Simulation summary

CoAgAl (space group I4mm) by revPBE => volume 14.3 Å³/atom
VAlO3 (space group R32), +3% axial strain in the [11-20] direction by MACE-MPA-0 (machine-learned potential) => volume 9.7 Å³/atom
FeTaO4 (space group F222) by PET-OMat-S (machine-learned potential) => volume 12.8 Å³/atom
Ga7AlP6Sb2 (space group Pm), under biaxial strain of -1% in the (001) plane by PBEsol => volume 21.8 Å³/atom
ordered Sn0.25Ge0.75 (space group P-6m2), under biaxial strain of +2% in the (0001) plane by r2SCAN => volume 26.7 Å³/atom
In4TeSeS2 (space group Fmm2) by PBEsol => volume 26.8 Å³/atom
Al4AsP3 (space group P-43m) by r2SCAN => volume 21.0 Å³/atom
zinc-blende ZnSe by PBEsol => volume 22.4 Å³/atom; vs experiment: volume = 22.55 Å³/atom (diffraction)
NaCl-type CaTe by PBEsol => volume 31.2 Å³/atom; vs experiment: volume = 31.93 Å³/atom (diffraction)
Al4PN3 (space group P-43m) by PBEsol => volume 12.7 Å³/atom
HFeO2 (space group Cmcm), initial space group C2/m by PBEsol => volume 8.2 Å³/atom; vs experiment: volume = 9.26 Å³/atom (diffraction)
Ca (space group Im-3m) by r2SCAN => volume 43.7 Å³/atom; vs experiment: Ca (Fm-3m): volume = 43.63 Å³/atom (299 K, diffraction)